| compound | symmetry | system | functional | computed bandgap [eV] | expt. |
|---|---|---|---|---|---|
| α-GeSe | Pnma | - | GW (G0W0 from PBE) | 0.88 | band gap 1.2 eV (optical) |
| CaMn2Pb2 | I4/mmm | spins ferromagnetic | WC | 0.00 | - |